Simulation summary

* orthorhombic AsTaF8 [Cmmm], 1.5 GPa: PBE+D3(BJ) calculated lowest direct band-gap energy E_dir 2.674 eV
* tetragonal ZnF2, +1.5% uniaxial strain parallel to [001]: GW (G₀W₀@PBE) calculated lowest direct band-gap energy E_dir 6.923 eV [experimental value: unstrained ZnF2 (P42/mnm): band gap 7.0 eV]
* hexagonal WO3 [P6/mmm]: GLLB-SC calculated lowest direct band-gap energy E_dir 2.814 eV [experimental value: WO3 (P21/c): smallest direct gap 3.5 eV (direct optical gap, photoelectrochemical)]
* rhombohedral ZnPb3SSe3 [R3m]: rev-vdW-DF2 calculated lowest direct band-gap energy E_dir 1.293 eV
* trigonal AlGa2N3 [P3m1], +2.4% strain along [0001], no Poisson relaxation: r²SCAN calculated lowest direct band-gap energy E_dir 2.709 eV [experimental value: AlGa2N3 (alloy, P63mc): band gap 4.09 eV (film, photoluminescence peak)]
* tetragonal Cr2ZnO4 [I4_1/amd]: LDA+U calculated lowest direct band-gap energy E_dir 2.028 eV
* B2NP [R3m], on the lattice of B2NAs: r²SCAN calculated lowest direct band-gap energy E_dir 1.044 eV
* phenacite-type Ge3N4: r²SCAN calculated lowest direct band-gap energy E_dir 2.603 eV
* tetragonal LaNaPI [P4/mmm]: GW (G₀W₀@PBE) calculated lowest direct band-gap energy E_dir 0.351 eV
* orthorhombic TiGe2O6 [C222]: PBE0 calculated lowest direct band-gap energy E_dir 6.530 eV
* BaFe2SnO6 [R3]: PBE calculated lowest direct band-gap energy E_dir 0.709 eV
* monoclinic GeSi3 [P2/m]: PBE calculated lowest direct band-gap energy E_dir 0.442 eV
* monoclinic AlGa3O6 [Cm]: PBEsol calculated lowest direct band-gap energy E_dir 2.690 eV [experimental value: Al0.5Ga1.5O3 (alloy, monoclinic beta, C2/m): band gap 5.15 eV (film, XPS energy loss onset)]
* 2H-CuAlO2 [P63/mmc], -2.4% biaxial strain in the (0001) plane: GW (G₀W₀@PBE) calculated lowest direct band-gap energy E_dir 3.373 eV
* CsPbBr2Cl [P4/mmm], +1.6% biaxial strain in the (100) plane: GW (G₀W₀@LDA) calculated lowest direct band-gap energy E_dir 2.835 eV [experimental value: unstrained CsPbBr2Cl (alloy, Pnma): band gap 2.59 eV]
* monoclinic GeSi3O8 [C2/m]: HSE06 calculated lowest direct band-gap energy E_dir 6.282 eV